First-principles data

CeMoF$_6$ (space group P312, #149) was studied in r2SCAN+U, where its cell volume per atom equals 16.6 Å3/atom.

SrGd2BeO5 (space group Pnma) was studied in r2SCAN, where its cell volume per atom equals 12.3 Å3/atom.

Within r2SCAN, Cu24Ti4Mo3ReSe32 (space group I-42m) is found to have a cell volume per atom of 22.0 Å3/atom.

alpha-CsSO2F (space group Pnma) was studied in r2SCAN+rVV10, where its cell volume per atom equals 20.1 Å3/atom.

LuTaO$_4$ (lutetium tantalate) (space group Pbcn, #60) was studied in r2SCAN+rVV10, where its cell volume per atom equals 12.8 Å3/atom. Experiment gives LuTaO4 (P2/c) a volume of 11.92 Å³/atom (diffraction).

Within HSE06, Mg$_2$In$_2$Te$_5$ (space group P-3m1, #164) is found to have a cell volume per atom of 33.7 Å3/atom.

Cd2NiTeO6 (space group P21/c) was studied in r2SCAN+U, where its cell volume per atom equals 11.4 Å3/atom.

Within r2SCAN+rVV10, CeZrIn$_6$ (space group P4/mmm, #123) is found to have a cell volume per atom of 23.6 Å3/atom.

Nb54C (space group P4/mmm) (no spin) was studied in r2SCAN+rVV10, where its cell volume per atom equals 17.7 Å3/atom.

KBa$_7$W$_8$O$_{32}$ (space group P1, #1) was studied in B3LYP, where its cell volume per atom equals 17.6 Å3/atom.

CoO$_2$ (cobalt dioxide) (space group C2/m, #12) was studied in r2SCAN+U, where its cell volume per atom equals 10.5 Å3/atom. Experiment gives CoO2 (Cm) a volume of 10.12 Å³/atom (diffraction).

Within r2SCAN, GeSi$_2$O$_6$ (space group Ibam, #72) is found to have a cell volume per atom of 14.5 Å3/atom.

LuPdIn (space group P-62m, #189) was studied in r2SCAN, where its cell volume per atom equals 20.7 Å3/atom.

Within r2SCAN+rVV10, Hg2Ge2As3P (space group C2) is found to have a cell volume per atom of 24.3 Å3/atom.

Mn$_3$CoSi (space group P2$_1$3, #198) was studied in r2SCAN, where its cell volume per atom equals 12.4 Å3/atom.

Within r2SCAN, Pt$_2$Au$_3$ (space group R-3m, #166) is found to have a cell volume per atom of 16.6 Å3/atom.

Within r2SCAN+rVV10, Ti3Se3S (space group Cm) is found to have a cell volume per atom of 19.0 Å3/atom.

Within LDA, ZrTaC$_2$ (space group R-3m, #166) is found to have a cell volume per atom of 11.5 Å3/atom.

YAgO$_2$ (space group P6$_3$/mmc, #194) was studied in HSE06, where its cell volume per atom equals 16.5 Å3/atom.

ScZr$_3$O (space group Pm-3m, #221) was studied in r2SCAN+rVV10, where its cell volume per atom equals 18.7 Å3/atom.

Mg$_3$Ag$_4$In (space group R-3m, #166) was studied in r2SCAN, where its cell volume per atom equals 18.3 Å3/atom.

Within HSEsol, ScIn31Te32S16 (space group Cm) is found to have a cell volume per atom of 32.3 Å3/atom.

Ga$_2$AlAs$_3$ (space group I-4m2, #119) was studied in r2SCAN+rVV10, where its cell volume per atom equals 22.6 Å3/atom.

Within r2SCAN, InVO$_4$ (indium vanadate) (space group Cmcm, #63) is found to have a cell volume per atom of 13.6 Å3/atom. Experimentally, it has a volume of 13.53 Å³/atom (diffraction).